| Compound | Symmetry | System | Method | Volume [Å³/atom] | experiment |
|---|---|---|---|---|---|
| AsGa3P2 | Cc | (001) plane strained biaxially by -1% | GFN1-xTB (tight binding) | 22.6 | - |
| Cl2IPY2 | Pmmm | - | GGA-PBEsol | 28.3 | - |
| AlGaMo6 | Pm-3 | - | PET-MAD-S 1.6 (machine-learned potential) | 15.2 | - |
| AlAsBSb | P3m1 | - | PBE+D4 | 20.6 | - |
| GePdPtSi | Pm | (100) plane strained biaxially by -4.5% | PET-MAD-S 1.6 (machine-learned potential) | 15.0 | - |
| Cu2Ni | Fm-3m | - | r²SCAN | 13.2 | - |
| NiPdSi2 | Pmc21 | - | r²SCAN | 13.3 | - |
| Cl3Sc | R-3 | - | r2SCAN+rVV10 | 25.5 | volume = 26.11 Å³/atom (293 K, diffraction) |
| OSr | P63/mmc | input structure: wurtzite (B4) | GGA-PBEsol | 19.9 | OSr (Fm-3m): volume = 17.19 Å³/atom (298 K, diffraction) |
| LiSrV2O6 | Cmmm | - | PBE+U | 11.1 | - |
| Co7Rh | Amm2 | - | GGA-PBEsol | 10.8 | - |
| cubic perovskite HfO3Sr | - | at 6 GPa | rSCAN | 13.4 | - |
| double perovskite AlO6SbSr2 | - | at 5 GPa | PBE+D4 | 11.6 | - |
| AuI | P42/ncm | - | PET-MAD-S 1.6+D3(BJ) (machine-learned potential) | 31.6 | volume = 32.48 Å³/atom (diffraction) |
| Nb3S7SeW | P3m1 | at 6 GPa | PBE+D3(BJ) | 17.1 | - |
| ScGaSi2O7 | C2 | - | SevenNet-l3i5 (machine-learned potential) | 11.2 | - |
| Ag | Fm-3m | - | r²SCAN | 17.3 | volume = 17.06 Å³/atom (diffraction) |
| BiLi2NbO6 | R3 | (10-10) plane strained biaxially by -2% | MACE-MPA-0+D3(BJ) (machine-learned potential) | 11.0 | - |
| Hf2Ni2Sn | P4/mbm | uniaxial [100] strain of +1.5% | GGA-PBE | 17.1 | - |
| LiNb2O5 | Cmmm | - | MACE-MPA-0 (machine-learned potential) | 12.8 | - |
| MgO6Zn5 | R3 | - | MACE-MPA-0+D3(BJ) (machine-learned potential) | 12.1 | - |
| wurtzite InN | P63mc | (11-20) plane strained biaxially by -2.25% | GGA-PBEsol | 15.1 | unstrained InN (P63mc): volume = 15.39 Å³/atom (diffraction) |
| RbAgS | P4/nmm | - | PBEsol+D3(BJ) | 22.9 | - |
| Ca2O6SnTi | P4/mmm | at 9 GPa | r²SCAN | 11.7 | - |
| MoS3SeTa | P3m1 | (0001) plane strained biaxially by +2% | rev-vdW-DF2 | 20.1 | - |
| BiBr6Cs2Tl | Fm-3m | (001) plane strained biaxially by -1.5% | SevenNet-l3i5+D3(BJ) (machine-learned potential) | 41.0 | - |
| rock-salt NTi | Fm-3m | uniaxial [111] strain of +1% | PET-OMAD-S (machine-learned potential) | 9.3 | unstrained NTi (Fm-3m): volume = 9.51 Å³/atom (diffraction) |
| rock-salt MgTe | - | - | GGA-PBEsol | 25.8 | MgTe (P63mc): volume = 32.42 Å³/atom (diffraction) |
| 18R-SZn | - | uniaxial [0001] strain of +0.5% | GGA-PBEsol | 19.3 | unstrained SZn (10-layer polytype, P63mc): volume = 19.76 Å³/atom (diffraction) |
| CSi7 | I-42m | - | PET-MAD-S 1.6 (machine-learned potential) | 17.1 | - |
| ZnSnO3 | R32 | -3.6% biaxial strain in the (0001) plane | SevenNet-l3i5 (machine-learned potential) | 11.4 | - |
| CaSn2O5 | Cmcm | - | SevenNet-l3i5 (machine-learned potential) | 14.8 | - |